r2SCAN+U gives AlGeBO5 (Pnnm) a calculated band gap of 4.96 eV.
r2SCAN+rVV10 predicts that the (101) surface of CdIn2SnBi4 (I-42m) has a surface energy of 0.49 J/m².
r2SCAN+U predicts that MgMo$_{2}$O$_{5}$ (Cmcm) has a shear modulus of 60 GPa and a Young's modulus of 160 GPa.
r2SCAN+rVV10 predicts that LaYNiS5 (P21/c) has a density of 4.61 g/cm³, an energy above competing phases of 135 meV/atom and a cohesive energy of 5.21 eV/atom.
r2SCAN+rVV10 gives Cu$_{5}$InSe$_{4}$ (P2$_{1}$) a formation energy of -0.22 eV per atom.
r2SCAN gives pre-perovskite lead titanate a volume of 14.7 Å³ per atom. In experiments on PbTiO3 (I4/m), the volume is 14.65 Å³/atom (293 K, diffraction).
r2SCAN predicts that scandium fluoride (ScF$_{3}$) (P6$_{3}$22) has a volume of 13.6 Å³ per atom. In the lab, ScF3 (Pm-3m) shows a volume of 16.15 Å³/atom (300 K, diffraction).
r2SCAN gives a (100) slab of MgB$_{2}$C$_{2}$ (Pnnm) a surface energy of 1.51 J/m².
r2SCAN predicts that a (100) slab of Li$_{2}$Mn$_{2}$GeO$_{5}$ (Imm2) has a surface energy of 0.85 J/m².
r2SCAN+rVV10 gives NiAuTe (P2$_{1}$/m) a magnetic moment of 0.00 μB per atom.
PBEsol+DMFT at 600 K with a fixed double counting predicts that CaCoSiH (P4/nmm) (double counting: fixed, bands: pbesol, kelvin: 600) has a magnetic ions' share of the states at the poorer edge of the gap by DMFT, taken as 0 if there is no gap or a wide band sets it of 0.00 %.
r2SCAN+rVV10 gives Ni$_{2}$Sb$_{2}$Te$_{5}$ (P-3m1) a volume of 25.6 Å³ per atom.